Simulation summary

Compound & Space group & System & Functional & V/N [Å^3/atom] & lab value \\
\hline
La$_{3}$Si$_{2}$ & No. 127 & at 4 GPa & r2SCAN+D4 & 26.3 & - \\
WZ gallium monoarsenide & - & - & GGA-PBE & 23.7 & GaAs (F-43m): volume = 22.59 Å³/atom (diffraction) \\
Tm$_{3}$Nd$_{9}$Fe$_{2}$Bi$_{4}$ & No. 6 & - & GGA-PBE & 29.8 & - \\
In2GaP3 & P3m1 & - & GGA-PBE & 24.6 & - \\
rhombohedral BaTiO3 & R3m & -3% uniaxial strain along [0001] & PET-OMat-S (machine-learned potential) & 13.2 & unstrained BaTiO3 (R3m): volume = 12.84 Å³/atom (diffraction) \\
Al$_{4}$P$_{3}$As & No. 25 & - & PET-OMat-S (machine-learned potential) & 21.5 & - \\
GeSiO$_{4}$ & No. 65 & +1% biaxial strain in the (001) plane & LDA & 8.6 & - \\
TiFe & Pm-3m & at 4 GPa & GGA-PBE & 12.6 & TiFe (Pm-3m) at ambient pressure: volume = 13.18 Å³/atom (diffraction) \\
NaBiO2 & P4mm & - & PBE+D3(BJ) & 15.2 & NaBiO2 (C2/c): volume = 15.60 Å³/atom (diffraction) \\
Ta$_{3}$Co$_{2}$NiSi$_{3}$ & No. 156 & - & LDA & 14.4 & - \\
Ge$_{2}$N$_{2}$O & No. 36 & -3% biaxial strain in the (010) plane & PET-OMat-S (machine-learned potential) & 13.6 & unstrained Ge2N2O (Cmc21): volume = 13.68 Å³/atom (diffraction) \\
LuScSi2O7 & C2 & -1.5% uniaxial strain along [100] & SevenNet-l3i5 (machine-learned potential) & 12.2 & - \\